Simulation summary

Compound & Space group & System & lab value & Functional & Remark & Result \\
\hline
Li2SnN2 & P-3m1, no. 164 & - & - & DD-RSH-CAM & - & calculated direct band gap 3.712 eV \\
TiV2Ga4 & I4/mmm, no. 139 & - & - & r2SCAN & doubtful & basal-plane ρ_e-ph at 300 K 42.65 μΩ cm; phonon resistivity ρ_ph parallel to c at T = 300 K 36.10 μΩ cm; λ_e-ph 0.158; electron mean free path (EMFP) at 300 K 9.169 nm \\
CsCl-type RhIn & - & -3% (001) biaxial strain & - & HSE06 & - & wavenumber of the lowest-lying optical phonon at the Brillouin zone centre (negative if imaginary) 170.2 cm-1 \\
Ge4SSeTe2 & R3m, no. 160 & -1% (0001) biaxial strain & - & r2SCAN & without LO-TO splitting & highest Γ-point phonon frequency 246 cm-1 \\
cubic rubidium magnesium chloride & - & - & - & WC & - & wavenumber of the lowest-lying optical phonon at the Brillouin zone centre (negative if imaginary) 53.20 cm-1 \\
alpha-quartz GeO2 & P3121 & - & volume 13.53 Å³/atom (diffraction) & B1WC & - & average volume per atom 13.6 A^3/atom \\
Ti3WN2 & Imm2, no. 44 & - & - & LDA & - & calculated band gap E_g 0.00 eV \\
Fe6AlGe & P4/mmm, no. 123 & - & - & BEEF-vdW & - & E_f -0.16 eV/atom \\